Calculated properties

NaTlO2 in I41/amd, no. 141; r²SCAN; a-axis length: 4.805 Å; length of lattice vector c: 9.303 Å
FePt2Ni in P4/mmm, Au substituting for Ni, 1 in 8; PBEsol; a-axis length: 3.829 Å; length of lattice vector c: 3.660 Å; mean dopant–neighbour distance over the 12 closest atoms: 2.729 Å; relative change in volume per atom: 1.688 %
face-centered cubic Pt, substitutional silicon, 1 in 27; r²SCAN; a-axis length: 3.931 Å; mean dopant–neighbour distance over the 12 closest atoms: 2.732 Å; relative change in volume per atom: -0.708 %
HfZr4Zn5 in P4/mmm, Ta substituting for Hf, 1 in 4; r²SCAN; a-axis length: 3.308 Å; length of lattice vector c: 16.54 Å; mean dopant–neighbour distance over the 8 closest atoms: 2.798 Å; relative change in volume per atom: -0.608 %
La2Cu3Ga in Fmmm, no. 69, palladium atom occupying a copper lattice site (site 2 of 2), 5.56% Pd; r²SCAN; a-axis length: 7.942 Å; unit-cell parameter b: 8.656 Å; length of lattice vector c: 15.13 Å; mean dopant–neighbour distance over the 3 closest atoms: 2.584 Å; relative change in volume per atom: 0.198 %
La3Mn2Sb3O14 in R-3m, no. 166, tin atom occupying an antimony lattice site, 1 in 6; r²SCAN; a-axis length: 7.543 Å; length of lattice vector c: 17.79 Å; mean dopant–neighbour distance over the 6 closest atoms: 2.064 Å; relative change in volume per atom: -0.713 %
Cs2PdI2Br4 in I4/mmm, no. 139; r²SCAN; a-axis length: 8.567 Å; length of lattice vector c: 9.028 Å; vs experimental value: a = 8.49, c = 9.085 Å
ScZr2Al in P4/mmm; r²SCAN; a-axis length: 4.377 Å; length of lattice vector c: 4.381 Å